{"compound": "GdFeO3-type barium zirconium sulfide (001)", "system": "slab thickness = 10.5 Å", "observed": "bulk BaZrS3 (Pnma): band gap = 1.92 eV (single crystal, 295 K, band-to-band photoluminescence)", "method": "DFT-PBEsol", "remark": "doubtful: a label or description may not fit the structure that was computed", "computed band gap [eV]": 0.96}